compound	symmetry	functional	volume [Å³ per atom]	expt.
Pd8Zn7BaF48	P-1	r2SCAN0	13	-
VO5S	Cc	r2SCAN+U+rVV10	11	VO5S (Pnma): volume 11.70 Å³/atom (292 K, diffraction)
SnIrBa	P4/nmm	r2SCAN+rVV10	28	-
TaW2Mo5Ge4Si12	P4/mmm	r2SCAN meta-GGA	14	-